Computed values

Q: What does MACE-MPA-0 (machine-learned potential) give for t-ZrO2?
A: The volume is 11.8 Å³ per atom.
When it is measured, the volume is 11.16 Å³/atom (diffraction).

Q: What does r²SCAN+D3(BJ) give for Sn2Si2SSe7 (space group #1) (remark: doubtful: it includes the strain energy of another functional's geometry)?
A: The ΔHf is -0.48 eV atom⁻¹.

Task: estimate the r2SCAN result for a SrZrAg2Ga2(100) slab (space group #44) (8.6-Å-thick slab).
Answer: density of electronic states g(E) within roughly 0.2 eV on either side of the Fermi level 0.691 states/eV per atom

Task: estimate the PW91 result for a HfTiSi2(110) slab (space group #11) (6.0-Å-thick slab) (remark: doubtful: it includes the strain energy of another functional's geometry).
Answer: E_surf 2.08 J/m^2

Q: What does PBE give for a beta-Sn(101) slab (22.7-Å-thick slab)?
A: The density of electronic states g(E) within roughly 0.2 eV on either side of the Fermi level is 0.501 states/eV per atom.

Task: estimate the PET-OMat-S (machine-learned potential) result for a neutral zinc self-interstitial (Zn_i) in zincblende ZnS (space group #216) (32-atom supercell, S-rich conditions).
Answer: ΔEf 5.27 eV

Q: What does PBEsol give for a rocksalt ScSe(001) slab (space group #225) (5.4-Å-thick slab)?
A: The average distance from each atom to its closest neighbor is 2.684 Å, the z_max − z_min of the slab's atomic positions is 3.285 Å and the shortest interatomic distance is 2.684 Å.

Q: What does r²SCAN+rVV10 give for the neutral silicon vacancy (V_Si) in β-cristobalite SiO2 (space group #122) (24-atom supercell, O-rich conditions) (remark: doubtful: it includes the strain energy of another functional's geometry)?
A: The ΔEf is 7.25 eV.

Task: estimate the PET-MAD-S 1.6 (machine-learned potential) result for Cs2LaYZn2Te6 (space group #12).
Answer: ΔHf -1.37 eV atom⁻¹

Task: estimate the r2SCAN result for C substituting for B in AlB2-type YB2 (space group P6/mmm) (6.25% C).
Answer: density of electronic states g(E) within roughly 0.4 eV on either side of the Fermi level 0.274 states/eV per atom

Task: estimate the PET-MAD-S 1.6 (machine-learned potential) result for SnPb3C2Ge2 (space group #160).
Answer: highest Γ-point phonon frequency of the simulation cell 567.6 cm-1

Q: What does PBEsol give for Ta2NbWO6 (space group #8)?
A: The ΔHf is -2.16 eV atom⁻¹.

Task: estimate the LDA result for a (001)-oriented slab of In (ca. 7 Å thick).
Answer: density of electronic states g(E) within roughly 0.2 eV on either side of the Fermi level 0.561 states/eV per atom

Task: estimate the MACE-MPA-0+D3(BJ) (machine-learned potential) result for an atomically thin sheet of GaS (space group #166) (1L).
Answer: cleaving energy 0.31 J/m^2

Q: What does MACE-MPA-0 (machine-learned potential) give for a neutral In vacancy in Au2CuIn (space group P4/mmm) (under +1% of biaxial strain in the (001) plane, 32-atom cell, from the pure elements)?
A: The ΔEf is 0.66 eV.

Q: What does PBEsol give for V substituting for Nb in NbP2O7 (space group Pa-3) (1 in 4)?
A: The length of lattice vector a is 8.300 Å, the mean distance between the dopant and its 6 nearest neighbours is 2.000 Å and the ΔV/V (per-atom volumes) is -1.911 %.

Q: What does PBE give for substitutional bismuth on the molybdenum site (Bi_Mo) (next to 6 S) in MoSeS (space group #164) (sublattice concentration 1/12) (remark: doubtful)?
A: The net spin magnetization integrated over the cell is 0.002 μ_B and the maximum local spin moment is 0.000 μ_B.

Task: estimate the PET-OMat-S (machine-learned potential) result for a neutral nickel antisite on the iron site (Ni_Fe) in L12 Ni3Fe (32-atom supercell, Ni-rich conditions).
Answer: ΔEf 0.04 eV

Task: estimate the PBE result for a neutral N vacancy (site 4 of 8) in GeHf5N8 (space group Pm) (28-atom cell) (remark: doubtful).
Answer: net spin magnetization integrated over the cell 0.333 μ_B and maximum local spin moment 0.087 μ_B

Task: estimate the PBEsol result for substitutional chlorine on the tellurium site (Cl_Te) in a sheet of BiSbSe2Te (sublattice concentration 1/7) (remark: doubtful).
Answer: work function Φ 4.50 eV

Task: estimate the HSE06 result for SnPtS3Se (space group #156) (-0.8% biaxial strain in the (0001) plane, indexed on the ordered cell).
Answer: calculated widest band gap in the vicinity of the Fermi level 1.355 eV and calculated gap between the highest occupied and lowest unoccupied levels 1.355 eV

Task: estimate the HSE06 result for a (001)-oriented slab of Al2Si2O7 (film thickness ~9 Å, plane indexed on the ordered lattice, In replacing the outermost Al atoms).
Answer: calculated Eg^dir 3.532 eV

Task: estimate the PBEsol result for Ti3CN2 (space group P-3m1).
Answer: ΔHf -1.63 eV atom⁻¹

Q: What does PBE give for the (110) surface of KI (space group Pm-3m) (15.4 Å film)?
A: The valence band maximum below the vacuum level is 5.03 eV.
As measured, KI (Fm-3m) has an ionisation energy of 7.19 eV (photoelectric threshold).